DFT results

tetragonal TaAs(110) [I4₁md, #109], 6.1 Å thick film; HSE06; theoretical Eg^dir: 0.181 eV
rhombohedral ordered SnS₀.₅Se₀.₅(112̄0) [R3̄m, #166], 8.4 Å thick film; PBE; ⟨dNN⟩: 2.697 angstrom; film thickness t from the outermost nuclear positions: 6.608 angstrom; shortest interatomic distance: 2.655 angstrom
Nb2AsP [Imm2], (010) surface, 5.1 Å film; PBEsol; ⟨dNN⟩: 2.497 angstrom; film thickness t from the outermost nuclear positions: 3.402 angstrom; shortest interatomic distance: 2.443 angstrom
1T-TaS2 [P-3m1], sheet, 3 layers; LDA; work function Φ: 5.35 eV; vs experiment: TaS2 (P-3m1): work function = 5.2 eV
PbCdS2 [Pmn21], (100) surface, 3.9 Å film; HSE06; CBM depth below vacuum: 3.43 eV
orthorhombic Hf₂W₃Ti₃Si₈ [Pmm2, #25]; WC (remark: doubtful: it includes the strain energy of another functional's geometry); E_f: -0.36 eV/atom
tetragonal ordered SnTe₀.₅Se₀.₅ [P4/mmm, #123]; PET-MAD-S 1.6 (machine-learned potential); Debye characteristic temperature from elastic data: 204.5 K
monoclinic SnGe₂S₆ [C2, #5]; r2SCAN (remark: doubtful); directionally averaged hole effective mass (harmonic mean): 1.919 m₀
MoCrC2 [P63/mmc], V substituting for Mo, 1 in 8; SevenNet-l3i5 (machine-learned potential); substitutional energy: -1.30 eV
orthorhombic Cd₃SSeTe [Imm2, #44]; PBE; theoretical Eg^dir: 0.412 eV
diamond cubic Si [Fd-3m], (111) surface, 6.3 Å film, hydrogen-capped; SCAN; CBM depth below vacuum: 3.43 eV
trigonal MnFe₂(101̄0) [P3̄m1, #164], 10.2 Å thick film; PBEsol; surface formation energy: 3.16 J m-2
zincblende CdS(110), 8.4 Å thick film; PBE; CBM depth below vacuum: 4.35 eV; vs experiment: CdS (P63mc): electron affinity = 4.5 eV
CoCuAl2 [P4/mmm], Ru substituting for Co, 25% Ru; vdW-DF-cx; density of states within about 0.4 eV of the Fermi energy: 0.405 states/eV per atom; net magnetic moment of the simulation cell (spin only): 0.000 μB; maximum atom-resolved spin moment: 0.000 μB
HfSn3S8 [R-3m], In substituting for Sn, 1 in 6; PBE; substitutional energy: 0.62 eV
211 MAX phase Zr₂AlC, N_C center, 1 in every 8 substituted; PBEsol; cell length a: 3.285 angstrom; lattice parameter c: 14.47 angstrom; ⟨d⟩ from the doped site to its 6 NNs: 2.261 angstrom; relative change in volume per atom: -0.723 %
HgZnS2 [P3m1], (11-20) surface, 3.9 Å film; PBEsol; surface formation energy: 0.24 J m-2
VPt2Si3 [Pmc21], neutral V-on-Si antisite (9-fold site), 24-atom cell; LDA; density of states within about 0.4 eV of the Fermi energy: 0.361 states/eV per atom
trigonal Mg₂ZnO₃(101̄0) [P3̄m1, #164], 7.8 Å thick film; CHGNet 0.3.0 (machine-learned potential); surface formation energy: 2.05 J m-2
monoclinic ordered PtSe₁.₇₅Te₀.₂₅ [Cm, #8]; optB88-vdW; theoretical band gap Eg: 0.00 eV
trigonal CaGe₂(112̄0) [P3̄m1, #164], 6.1 Å thick film; PET-OMAD-S (machine-learned potential); surface formation energy: 0.73 J m-2
orthorhombic Pd₄ZnAl(100) [Pmn2₁, #31], 8.1 Å thick film; PBEsol; surface formation energy: 1.75 J m-2
triclinic In₅AlAs₆ [P1, #1], Mg_In center (site 2 of 5), 1 in every 20 substituted; r2SCAN; theoretical maximum bandgap in the neighbourhood of the Fermi energy: 0.508 eV; theoretical energy separation between the highest filled and lowest empty states: 0.000 eV
GeSb2Se2Te2 [R3m], neutral Sb vacancy (next to 3 Se and 3 Te), 28-atom cell, from the pure elements; SCAN (remark: doubtful: it includes the strain energy of another functional's geometry); defect formation energy: 1.31 eV